First-principles data

Compound, Symmetry, System, Method, Remark, Result, expt.
SrTa2O6, C2/m, -, r²SCAN+D3(BJ), -, volume 15 Å3/atom, SrTa2O6 (Pnma): volume 13.12 Å³/atom (diffraction)
MoB2, I4_1/amd, in the TaB2 lattice, r2SCAN meta-GGA, -, "D(E) averaged from about 0.2 eV below to about 0.2 eV above EF 0.445 states/eV per atom; isotropically averaged Drude plasma energy 6.757 eV; ωp (basal plane) 7.394 eV; ħω_p,c 5.257 eV; product of resistivity and electron mean free path, averaged over directions 6.966 10⁻¹⁶ Ω m²; basal-plane ρλ 5.954 10⁻¹⁶ Ω m²", -
Na2LaBiSe3S, Pm, -, optB88-vdW, -, formation energy from the elements -1.4 eV/atom, -
Sr2BiBr, R-3m, -, DFT (PBEsol), -, maximum phonon frequency at Γ (simulation cell) 130.5 cm-1, -
SnZnSe2, P6_3mc, -, SCAN+rVV10, -, formation energy from the elements -0.5 eV/atom, -
Li2Ga2SeTe3, C2, -, r2SCAN meta-GGA, -, formation energy from the elements -0.8 eV/atom, -
RbNaAg2Te2, P-3m1, -, DFT (PBEsol), -, formation energy from the elements -0.6 eV/atom, -
Mg3Zn5S5Se3, P3m1, -, GAM, -, electron effective mass m* 0.20 m0, -
SrSc2Se4, Fd-3m, in the SrLu2Se4 lattice, r2SCAN meta-GGA, -, static dielectric constant 21, -
Cs2K2OAt2, I4/mmm, in the Cs2Rb2OAt2 lattice, SG4, doubtful, average ε∞ 3.230; direction-averaged n(0) 1.797, -
AgAlTe2, P-4m2, -, SG4, -, formation energy from the elements -0.2 eV/atom, -
IrO2, P4_2/mnm, "biaxial ε∥ = -2.4%, (110) plane", LAK, -, D(E) averaged from about 0.2 eV below to about 0.2 eV above EF 0.460 states/eV per atom, -
Ta2ZnAl, Amm2, -, PET-MAD-S 1.6 (machine-learned potential), -, bulk elastic modulus 158 GPa, -
In4Al3As2Sb5, R3m, -, r2SCAN meta-GGA, -, wavenumber of the lowest-lying optical phonon at the Brillouin zone centre (negative if imaginary) 24.23 cm-1, -
EuAgSn3, I4mm, -, r2SCAN meta-GGA, -, D(E) averaged from about 0.2 eV below to about 0.2 eV above EF 0.312 states/eV per atom; spin polarisation in the vicinity of the Fermi level 21.14 %; largest atomic spin magnetic moment 7.013 μ_B, -
RbAgHfF6, P312, -, HSE06 hybrid DFT, -, volume 21 Å3/atom, -
Fe4Al3Ge, Im-3m, -, DFT (PBEsol), -, calculated band gap 0.0 eV, -
Cs2Rb2OIBr, I4mm, -, SevenNet-0 (machine-learned potential), -, volume 42 Å3/atom, -
NaLuAs2O6, R3, -, HSE06 hybrid DFT, -, calculated Eg (direct) 2.436 eV, -
TiNbCSi, Pmm2, -, DFT (PBEsol), without LO-TO splitting, highest Γ-point phonon frequency 694 cm-1, -
Pt5Ag, P4/mmm, -, HSE06 hybrid DFT, -, formation energy from the elements 0.0 eV/atom, -
La2ScSi2, Immm, -, DFT (PBEsol), without LO-TO splitting, highest Γ-point phonon frequency 312 cm-1, -
CuInNO, Pmc2_1, -, r²SCAN+rVV10, doubtful: it includes the strain energy of another functional's geometry, formation energy from the elements -0.3 eV/atom, -
Mg2SiTeSe3, Cm, -, SevenNet-0 (machine-learned potential), -, arithmetic mean of the Voigt and Reuss shear moduli 9.92 GPa; E_Hill 26.41 GPa; maximum phonon frequency at Γ (simulation cell) 403.8 cm-1; mixing energy relative to Mg2SiSe4 and Mg2SiTe4 in the I-42m structure 0.304 meV/atom; Poisson's ratio (Voigt–Reuss–Hill average) 0.332; isotropic aggregate VP 3.297 km s⁻¹, -
LaAlTa2O8, P2/m, -, DFT (PBEsol), -, volume 12 Å3/atom, -
wurtzite CdS, P63mc, "+1.5% biaxial strain in the (11-20) plane, other dimensions held", HSE06 hybrid DFT, -, calculated Eg (direct) 2.028 eV, "unstrained CdS (hexagonal, P63mc): band gap 2.42 eV"
K2HfBrI5, I4mm, -, PET-MAD-S 1.6 (machine-learned potential), -, formation energy from the elements -1.6 eV/atom, -
Ca2SrCl6, P-62m, -, HSE06 hybrid DFT, -, formation energy from the elements -2.5 eV/atom, -
orthorhombic GeS, Pnma, "+1.6% uniaxial strain along [001], other dimensions held", DFT-LDA, doubtful: it relaxed to a cell whose proportions differ from the given one's by over 8%, calculated band gap 0.8 eV, unstrained GeS (Pnma): band gap 1.77 eV (298 K)
Sr3Al2O6, I4/mmm, -, optPBE-vdW, -, electron effective mass m* 0.54 m0, -
ordered Cd0.4Hg0.6Te, R3m, "biaxial ε∥ = -1%, (0001) plane", r2SCAN meta-GGA, -, E_strained − E_unstrained 1.616 meV/atom; avg. in-plane stress (+ = tension) -0.739 GPa, -
MgZnCd2Te4, Pm, -, DFT-LDA, -, volume 32 Å3/atom, -